Simulation summary

CrFe11Si4 in R-3m, rhombohedral; GGA-PBE; lattice constant a 3.953 Å; lattice constant c 38.70 Å
Mn2NiLiSb2 in R3m, rhombohedral; GGA-PBEsol; formation energy 0.01 eV per atom
HfVN2 in P-6m2, hexagonal; GGA-PBE; density 10.48 g/cm³; mean distance to the nearest neighbour 2.146 Å; lattice constant a 2.967 Å; lattice constant c 5.350 Å; mean distance from the V site to its 6 nearest neighbours 2.118 Å
alpha-Zr in P63/mmc, hexagonal; GGA-PBEsol; resistivity times mean free path, ρλ (in the basal plane) 14.93 10⁻¹⁶ Ω m²; resistivity times mean free path, ρλ (along c) 9.591 10⁻¹⁶ Ω m²
ScAlPAs in Cc; GGA-PBEsol; mean distance from the Sc site to its 4 nearest neighbours 2.590 Å
Ca2TiSnO6 in P4/mmm, tetragonal; PET-OMat-S (machine-learned potential); volume 12.6 Å³ per atom
Pb2ZrTiO6 in R3m, rhombohedral; PBEsol0 (remark: doubtful: the step to a band edge, which was taken from another method's bands, may not hold here); calculated smallest direct gap 4.979 eV
GaScAlN3 in Imm2, orthorhombic; PET-OMat-S+D3(BJ) (machine-learned potential); lowest optical phonon at the zone centre (negative if imaginary) 138.5 cm⁻¹
Co2PtNi in Cmmm, orthorhombic, -0.75% axial strain in the [001] direction; vdW-DF-C09; density of states within about 0.2 eV of the Fermi level 1.108 states/eV per atom; mean Fermi velocity 3.236 10⁵ m/s; spin polarisation near the Fermi level -65.95 %; largest spin moment on one atom 1.628 μB
matlockite (PbFCl) in P4/nmm, tetragonal, at p = 4 GPa; PET-OMat-S (machine-learned potential); volume 19.7 Å³ per atom [lab value: PbFCl (P4/nmm) at ambient pressure: volume = 20.40 Å³/atom (diffraction)]
4H-SiC, initial structure: P63mc; GGA-PBE; static dielectric constant 10.5 [lab value: static permittivity = 10.2 (4H)]
BaSrIrO4 in I4mm, -3% biaxial strain in the (001) plane; SevenNet-0 (machine-learned potential); energy relative to the unstrained cell 18.06 meV/atom; mean in-plane stress, positive in tension -7.114 GPa